Computed values

Within DFT-PBEsol, N substituting for O (site 3 of 5) in TaNbO5 in Pm (10% N) is found to have a length of lattice vector a of 3.865 angstrom, a lattice constant b of 3.867 angstrom, a lattice parameter c of 6.805 angstrom, a mean dopant-site bond length (CN = 3) of 2.068 angstrom and a relative change in mean atomic volume of 1.142 %. Within rev-vdW-DF2, SnGeSb4Te8 in P2/m is found to have a length of lattice vector a of 7.529 angstrom, a lattice constant b of 4.331 angstrom, a lattice parameter c of 14.00 angstrom, a crystallographic density D_x of 6.282 g/cm3, an average distance from each atom to its closest neighbor of 3.031 angstrom and a β (conventional cell) of 100.3 °. Within PBE+D3(BJ), PtSTe in P3m1 is found to have a length of lattice vector a of 3.834 angstrom, a lattice parameter c of 4.720 angstrom, a crystallographic density D_x of 9.803 g/cm3, an average distance from each atom to its closest neighbor of 2.543 angstrom and a mean spacing of neighbouring layers of 4.720 angstrom. Within DFT-PBE, Ti3MoAl2N2 in P3m1 is found to have a length of lattice vector a of 2.998 angstrom and a lattice parameter c of 13.58 angstrom. Within DFT-r2SCAN, tetragonal BaH2GeO4 in I-42d is found to have a length of lattice vector a of 7.588 angstrom, a lattice parameter c of 7.055 angstrom, a crystallographic density D_x of 4.513 g/cm3, an average distance from each atom to its closest neighbor of 1.473 angstrom and an average distance from Ba to its 8 nearest neighbors of 2.800 angstrom. monoclinic Pt5Cu3Al2 in C2/m was studied in DFT-PBEsol, where its length of lattice vector a equals 4.820 angstrom, its lattice constant b equals 13.88 angstrom and its lattice parameter c equals 4.440 angstrom. Within DFT-PBE, trigonal CdBeSeTe in P3m1 is found to have a length of lattice vector a of 4.163 angstrom, a lattice parameter c of 6.937 angstrom, a crystallographic density D_x of 5.231 g/cm3, an average distance from each atom to its closest neighbor of 2.405 angstrom and a smallest interatomic separation of 2.223 angstrom. Within DFT-PBE, rhombohedral BaHgO2 in R-3m is found to have a length of lattice vector a of 4.205 angstrom, a lattice parameter c of 19.61 angstrom, a crystallographic density D_x of 6.135 g/cm3, an average distance from each atom to its closest neighbor of 2.184 angstrom and a smallest interatomic separation of 1.998 angstrom. Experiment gives BaHgO2 (R-3m) a = 4.099, c = 19.355 Å (powder, diffraction). Within PBE+D3(BJ), a Co atom occupying an In lattice site in hexagonal ordered In0.5Ga0.5S in P6_3mc (1 out of 8) is found to have a length of lattice vector a of 3.715 angstrom, a lattice parameter c of 15.59 angstrom, a mean dopant-site bond length (CN = 4) of 2.261 angstrom and a relative change in mean atomic volume of -2.044 %. orthorhombic ordered Ge0.375Si0.625 in Amm2 was studied in DFT-r2SCAN, where its length of lattice vector a equals 3.905 angstrom, its lattice constant b equals 7.809 angstrom, its lattice parameter c equals 11.02 angstrom, its crystallographic density D_x equals 3.540 g/cm3, its average distance from each atom to its closest neighbor equals 2.376 angstrom and its average distance from Ge to its 4 nearest neighbors equals 2.409 angstrom. A Zr atom occupying a Ta lattice site (site 2 of 2) in trigonal Ta2NbWC4 in P3m1 (1 out of 8) was studied in DFT-PBEsol, where its length of lattice vector a equals 3.114 angstrom, its lattice parameter c equals 10.57 angstrom, its mean dopant-site bond length (CN = 6) equals 2.282 angstrom and its relative change in mean atomic volume equals 0.823 %. trigonal AuAg2 in P-3m1 was studied in DFT-PBE, where its length of lattice vector a equals 2.938 angstrom and its lattice parameter c equals 7.159 angstrom. Within DFT (LDA), a Te atom occupying a S lattice site (site 4 of 4) in a sheet of Mo3S4Se2 (1 out of 12) is found to have a length of lattice vector a of 3.177 angstrom, a lattice constant b of 16.50 angstrom, an out-of-plane distance between the outermost atoms of 3.645 angstrom, a mean dopant-site bond length (CN = 3) of 2.681 angstrom and a relative variation of the area per atom of 1.007 %. A S atom occupying a Cl lattice site in monoclinic Na2HCl in C2/m (+0.5% equibiaxial strain in (10-10) ∥ cubic {211}, replacing 1 in every 9) was studied in DFT-PBE, where its length of lattice vector a equals 6.556 angstrom, its lattice constant b equals 3.794 angstrom, its lattice parameter c equals 6.555 angstrom, its mean dopant-site bond length (CN = 6) equals 2.818 angstrom and its relative change in mean atomic volume equals 0.703 %. Within DFT-PBEsol, TiVO4 in Cmmm is found to have a length of lattice vector a of 6.441 angstrom, a lattice constant b of 6.502 angstrom, a lattice parameter c of 2.877 angstrom, a crystallographic density D_x of 4.488 g/cm3, an average distance from each atom to its closest neighbor of 1.920 angstrom and an average distance from Ti to its 6 nearest neighbors of 1.951 angstrom. Within PBE+D3(BJ), trigonal ordered W0.5Mo0.5S1.5Te0.5 in P3m1 is found to have a length of lattice vector a of 3.228 angstrom and a lattice parameter c of 12.50 angstrom.